Simulation summary

PtCo3Ag3Cu (space group P-4m2, No. 115)
functional: PET-OMat-S (machine-learned potential)
bulk modulus B: 142 GPa

InB2N2P (space group P3m1, No. 156)
functional: PET-OMAD-S (machine-learned potential)
enthalpy of formation: -0.06 eV atom⁻¹

Zr3C4 (space group Immm), on the lattice of Zr3B4
functional: optB88-vdW
calculated E_gap: 0.00 eV

Ti2AuNiCu2In2 (space group P-4m2, No. 115)
functional: HSE06 hybrid DFT
atomic volume: 15.5 Å3/atom

Ti3Mo2Ru5 (space group P4/mmm, No. 123)
functional: DFT (PBEsol)
c33: 374.2 GPa
c44: 110.5 GPa
ν (Hill average): 0.318
isotropic aggregate VP: 6.409 km s⁻¹
transverse sound velocity vt of the polycrystalline aggregate: 3.311 km s⁻¹
θD from elastic constants: 455.3 K

PuNi5 (space group P6/mmm), +1% biaxial strain in the (0001) plane
functional: PBEsol+SOC
remark: doubtful
calculated E_gap: 0.00 eV

lutetium tantalate (LuTaO4) (space group I41/a, No. 88)
functional: DFT (PBEsol)
direction-averaged hole mass mh (harmonic mean): 1.870 m_e

C8H18N2Se4 (space group C2/m, No. 12)
functional: mBEEF
effective mass of electrons: 1.59 m_e

Ti4W5 (space group P-3m1, No. 164), +2% biaxial strain in the (10-10) plane
functional: HSE06 hybrid DFT
density of electronic states g(E) within roughly 0.2 eV on either side of the Fermi level: 0.938 states/eV per atom
strain energy: 11.29 meV/atom
mean biaxial stress (tension positive): 5.484 GPa

SrCa2Cr3Ni3P6 (space group F222), at 9 GPa
functional: PBEsol+DMFT
calculated E_gap: 0.00 eV

BeCd2SSe2 (space group Imm2, No. 44), on the lattice of BeZn2SSe2
functional: HSE06 hybrid DFT
calculated smallest valence-to-conduction band gap at the same k-point: 2.618 eV

Ag6BiSbO8 (space group R3, No. 146)
functional: DFT-LDA
remark: doubtful: it includes the strain energy of another functional's geometry
enthalpy of formation: -0.62 eV atom⁻¹

CoNi3Si4 (space group R3, No. 146), +3% biaxial strain in the (11-20) plane
functional: r2SCAN meta-GGA
c-axis lattice parameter: 7.868 Å
calculated density: 6.403 g/cm^3
nearest-neighbor distance averaged over all atoms: 2.339 Å
minimum distance from Co to its nearest neighbors: 2.342 Å
largest Co–ligand distance in the first coordination shell: 2.463 Å
lattice strain Δd/d0 of the (11-20) planes: -2.624 %

C6H6N2O4S (space group Cc, No. 9)
functional: rVV10
atomic volume: 10.1 Å3/atom
expt.: volume 10.65 Å³/atom (291 K, diffraction)

Gd2B3C2 (space group Cmmm, No. 65), +0.75% uniaxial strain along [001]
functional: HSE06 hybrid DFT
calculated E_gap: 0.00 eV

Cu3Pt2Ni (space group P3m1, No. 156)
functional: optB86b-vdW
calculated E_gap: 0.00 eV